Pd₄Ge in Cmmm / PBEsol / average volume per atom 15.5 Å^3/atom
InSnI₃ in R-3 / r2SCAN / average volume per atom 45.3 Å^3/atom
MoNi2 in P6/mmm / EAM (force field) / average volume per atom 13.1 Å^3/atom
ordered Cd₀.₂₅Hg₀.₇₅O in Pm / r2SCAN+D3(BJ) / average volume per atom 15.3 Å^3/atom
SrMg₆In₂ in P4/mmm / HSE06 / average volume per atom 25.9 Å^3/atom
ordered Mo₀.₂₅W₀.₇₅Au₂ in Imm2 / PBEsol / average volume per atom 16.3 Å^3/atom
IrZnGa in P-62m / r2SCAN / average volume per atom 14.6 Å^3/atom
WFePt₂ in I4/mmm / MACE-MPA-0 (machine-learned potential) / average volume per atom 14.6 Å^3/atom
MnNi₃Te₄ in P-43m / r2SCAN (remark: not the ground state) / average volume per atom 22.6 Å^3/atom
ZrO2 in C2/m / SevenNet-0+D3(BJ) (machine-learned potential) / average volume per atom 15.2 Å^3/atom [experiment: ZrO2 (P21/c): volume 11.72 Å³/atom (diffraction)]
CsPdTe in C2/m / SevenNet-0 (machine-learned potential) / average volume per atom 37.5 Å^3/atom
SrMoO4 in I41/amd / r2SCAN / average volume per atom 16.8 Å^3/atom [experiment: SrMoO4 (I41/a): volume 14.71 Å³/atom (diffraction)]
NaLi₂Ba₃SbBi₂ in Amm2 / WC / average volume per atom 33.5 Å^3/atom
Ca6CuPdGa6Sn4 in P-62m / PBEsol / average volume per atom 22.1 Å^3/atom
CsRbPdH2 in Cmcm / PBEsol / average volume per atom 24.3 Å^3/atom
ZrIr₃Ge₄ in Pm / PBEsol / average volume per atom 16.4 Å^3/atom